Compound & Symmetry & System & Functional & Remark & Result & measured \\
\hline
CaPRu & - & (100)-oriented film, thickness t ≈ 12 Å (ordered-cell indices), Sr substitution at the outermost Ca sites & PBEsol & - & DOS within ~0.2 eV of E$_F$ 0.758 states/eV per atom & - \\
Cu$_2$NbNi$_9$ & #123 & vanadium atom occupying a Nb lattice site, sublattice concentration 1/4 & r2SCAN & - & DOS within ~0.4 eV of E$_F$ 0.935 states/eV per atom; spin polarization near the Fermi level -51.70 %; total magnetic moment per cell 13.16 Bohr magnetons; highest spin magnetic moment among all atomic sites 0.688 Bohr magnetons & - \\
ordered Ta$_{0.25}$Nb$_{0.75}$Mo & #10 & - & PET-OMat-S (machine-learned potential) & - & compression modulus 213 GPa & - \\
SbSe$_2$ & #12 & - & HSE06+D3 & - & V/N 27.5 Å³ per atom & - \\
Mo$_2$Se$_8$TaW & #8 & Sb atom occupying a Mo lattice site (site 1 of 2), sublattice concentration 1/4 & r²SCAN+D3(BJ) & - & DOS within ~0.4 eV of E$_F$ 0.382 states/eV per atom & - \\
As$_2$O$_2$Sr$_2$Zn$_3$ & #139 & (100) facet, thickness t = 6.1 Å & HSE06 & - & theoretical bandgap 1.00 eV & - \\
HgMgS$_3$Zn & #156 & Bi atom occupying a Hg lattice site (site 2 of 2), sublattice concentration 1/8 & PBEsol & doubtful: the moment doesn't fit the electron count, so bands are partly filled on this k-mesh & total magnetic moment per cell 0.539 Bohr magnetons; highest spin magnetic moment among all atomic sites 0.035 Bohr magnetons & - \\
FePtTi$_2$ & #123 & (110) facet, thickness t = 6.0 Å & HSE06 & - & DOS within ~0.2 eV of E$_F$ 0.474 states/eV per atom & - \\
Sc2InN3 & Pmmn & (010) surface, 4.5 Å film & HSE06 & - & ionization energy 4.29 eV & - \\
Cl$_8$Hg$_2$PdTl$_2$ & #12 & Cd atom occupying a Tl lattice site, sublattice concentration 1/4 & r2SCAN & - & theoretical largest gap near E$_F$ 0.923 eV; theoretical E$_{gap}$ (HOMO-LUMO) 0.000 eV & - \\
AlGa$_3$N$_2$P$_2$ & #160 & (11$\bar{2}$0) facet, thickness t = 3.5 Å & r2SCAN & - & mean distance to the closest neighbouring atom 1.946 Å; slab thickness between the outermost nuclei 2.646 Å; shortest interatomic contact 1.805 Å & - \\
Sc3Se & Cmcm & (001) surface, 16.9 Å film & PBEsol & - & electron work function 3.26 eV & - \\
AsHf$_2$NiP & #194 & (10$\bar{1}$0) facet, thickness t = 9.8 Å & HSE06 & - & electron work function 3.92 eV & - \\
InSiTe$_3$ & #162 & two-dimensional (2D) nanosheet, number of layers: 2 & GW (G₀W₀@r²SCAN) & - & theoretical minimum direct band gap 1.542 eV & - \\
Mo$_3$S$_2$Se$_4$ & #8 & two-dimensional (2D) nanosheet, layer count 1 & r²SCAN+D3(BJ) & doubtful & E$_{vac}$ − E$_{CBM}$ 3.87 eV & - \\
AuO$_3$Ra$_2$ & #71 & (001) facet, thickness t = 13.4 Å & MGGAC & - & DOS within ~0.2 eV of E$_F$ 0.073 states/eV per atom & - \\
Mo$_4$Sc$_3$ & #139 & (100) facet, thickness t = 7.9 Å & HISS & doubtful: it includes the strain energy of another functional's geometry & surface energy per unit area 2.31 J m-2 & - \\
Co$_3$Pd & #123 & neutral interstitial B, 32-site supercell & OFR2 & doubtful & total magnetic moment per cell 43.53 Bohr magnetons & - \\
Co$_4$CuSe$_8$ & #216 & (001) facet, thickness t = 14.6 Å & r2SCAN & - & electron work function 5.50 eV & - \\
Ba2MgAu & R3m & (11-20) surface, 19.0 Å film & HSE06 & doubtful: it includes the strain energy of another functional's geometry & surface energy per unit area 0.43 J m-2 & - \\
Co$_2$Fe$_6$Ni$_2$PdPt & #8 & - & GAM & doubtful: it includes the strain energy of another functional's geometry & mixing energy relative to Fe$_3$CoPtNi and Fe$_3$CoPdNi in the Amm2 structure -2.568 meV per atom & - \\
GaNbZr & #139 & (100) facet, thickness t = 7.6 Å & r2SCAN & - & theoretical bandgap 0.00 eV & - \\
SrSiO3 & Pm-3m & Na substituting for Sr, 1 in 8 & optB88-vdW & doubtful: it includes the strain energy of another functional's geometry & substitution energy 4.07 eV & - \\
orthorhombic ZnGeN2 & Pna21 & V substituting for Ge, 1 in 8 & LAK & doubtful: it includes the strain energy of another functional's geometry & substitution energy -1.34 eV & - \\
PPt$_5$Sc & #123 & neutral Pt-on-Sc antisite defect, 28-atom supercell, elemental reference states & BEEF-vdW & - & formation energy E$_f$ 4.85 eV & - \\
BaSi4O9 & P-6c2 & Ni substituting for Si (6-fold site), 1 in 8 & PBE0 & - & theoretical E$_{gap}$ (HOMO-LUMO) 3.895 eV & - \\
Ba2MgB2S6 & C2/m & (100) surface, 14.9 Å film & HISS+SOC & - & ionization energy 5.22 eV & - \\
Mo$_3$S$_7$TaTe & #156 & - & N12 & - & DOS within ~0.4 eV of E$_F$ 0.246 states/eV per atom & - \\
GaTe & #166 & - & r²SCAN+D3(BJ) & - & theoretical bandgap 0.46 eV & GaTe (monoclinic layered, C2/m): band gap 1.66 eV (photoluminescence) \\
CaRuO4 & I41/amd & neutral H interstitial, 48-atom cell & rVV10 & - & theoretical largest gap near E$_F$ 0.497 eV; theoretical E$_{gap}$ (HOMO-LUMO) 0.497 eV & - \\
Al$_2$MgPt$_4$Y & #166 & (11$\bar{2}$0) facet, thickness t = 4.3 Å & r2SCAN & - & electron work function 4.25 eV & - \\
Ga$_3$Mg$_2$Ni & - & (010)-oriented film, thickness ≈ 8 Å, indices referred to the ordered cell & LDA & - & electron work function 3.72 eV & - \\